We ran DFT-r2SCAN on Ca2Zn15Ga2 (R-3m, No. 166) and found that its E_f is -0.2 eV per atom.
We ran DFT (LDA) on rutile GeO2 (P42/mnm) and found that its theoretical direct band gap is 1.91 eV. Experiment gives it a band gap of 4.6 eV (rutile, single crystal, spectroscopic ellipsometry).
We ran DFT-r2SCAN on Zn8Te7S (F-43m, No. 216) (remark: no self-trapped carrier was found) and found that its STH binding energy is 0.00 eV.
When the (111) surface of YPdAg2 (I4/mmm) is calculated with DFT-r2SCAN, the WF is 3.8 eV.
When the (331) surface of Cd2Ta2O7 (Fd-3m) is calculated with DFT-r2SCAN, the surface energy per unit area is 1.4 J/m².
We ran DFT-HSE06 on Sr8Mn4SnGe7O4S24 (Cm, No. 8) and found that its theoretical fundamental gap including spin–orbit effects is 3.36 eV.
When a (001) slab of Fe3GaAl2 (Pmmm, No. 47) is calculated with DFT-r2SCAN, the WF is 4.4 eV.
When a (010) slab of Zn4TeSe3 (Pmm2, No. 25) is calculated with HSE06, as a correction to r2SCAN+rVV10, the E_vac − E_VBM (HSE06) is 5.76 eV and the HSE06 electron affinity of the most stable surface is 3.69 eV.